DFT results

Within r2SCAN+rVV10, the (001) surface of galena (PbS) (Fm-3m) (18.1 Å film) is found to have an ionization energy of 4.6 eV. As measured, PbS (Fm-3m) has an ionisation energy of 5 eV (photoemission threshold).

Within DFT-PBE, tetragonal ZrHfN2 (P4/mmm, no. 123) is found to have a density of states within about 0.2 eV of the Fermi energy of 0.303 states/eV per atom and an average vF of 10.21 10⁵ m/s.

Within optB86b-vdW, monoclinic Ga4AlInN6 (Cm, no. 8) is found to have a direction-averaged hole mass mh (harmonic mean) of 0.497 m_0.

the orthorhombic Zn3MgO4 (100) surface (Imm2, no. 44) (8.6 Å film) was studied in DFT-PBEsol, where its E_vac − E_CBM equals 4.1 eV.

Within revPBE, Zn substituting for B in cristobalite-type BPO4 (I-4) (20% Zn) is found to have a total spin moment ms of the cell of 0.999 Bohr magnetons and a maximum local spin moment of 0.102 Bohr magnetons.

Within DFT-PBEsol, rhombohedral GeSb2Te4 (R-3m, no. 166) (remark: doubtful) is found to have a density of states within about 0.2 eV of the Fermi energy of 0.328 states/eV per atom.

V_O⁰ (next to 2 Pd) in orthorhombic PdSr2O3 (Immm, no. 71) (30-atom cell) was studied in DFT-r2SCAN, where its maximum change in position of a host atom equals 0.277 Å.

the C40 TaSi2 (0001) surface (P6_222, no. 180) (10.9 Å film) was studied in DFT-PBEsol, where its average distance from each atom to its closest neighbor equals 2.575 Å, its distance between the top and bottom atomic planes of the slab equals 8.921 Å and its shortest interatomic contact equals 2.522 Å.

rhombohedral Mg6TeSeO12 (R-3, no. 148) was studied in MACE-MPA-0+D3(BJ) (machine-learned potential), where its K0 equals 140 GPa.

the fcc Co (110) surface (13.7 Å film) was studied in DFT-PBE, where its work function equals 4.4 eV. Experiment gives Co (fcc, Fm-3m) a work function of 5 eV.

Within DFT-PBEsol, orthorhombic MoNbB4 (Pmmm, no. 47) is found to have a unit-cell parameter a of 3.055 Å, a lattice parameter b of 3.287 Å and a c lattice constant of 5.296 Å.

Pb substituting for Al (site 1 of 2) in dhcp Al (P63/mmc) (under +2% of biaxial strain in the (0001) plane, 1 in 36) was studied in DFT-PBEsol, where its substitutional energy equals 1.3 eV.

Ge_Ga in hexagonal Ga3InN4 (P6_3mc, no. 186) (1 in 12) was studied in r2SCAN+rVV10, where its calculated maximum bandgap in the neighbourhood of the Fermi energy equals 1.337 eV and its calculated occupied-unoccupied gap equals 0.000 eV. When Ga3InN4 (alloy, P63mc) is measured, the band gap is 2.55 eV (film, 105 nm, 295 K, optical transmission).

A 2D sheet of monoclinic GaIn5Se6 (Cm, no. 8) (2 layers) was studied in rVV10 (remark: doubtful), where its ionization energy equals 5.7 eV.

Within DFT-r2SCAN, N_O (3-fold site) in orthorhombic CrNa2O4 (Cmcm, no. 63) (12.5% N) is found to have a calculated maximum bandgap in the neighbourhood of the Fermi energy of 1.285 eV and a calculated occupied-unoccupied gap of 0.718 eV.

Within DFT-PBE, cubic HfO2 (Fm-3m, no. 225) is found to have a static relative permittivity of 39. As measured, HfO2 (Fm-3m) has a static permittivity of 22 (single crystal, 298 K, stabilized with 15% yttria).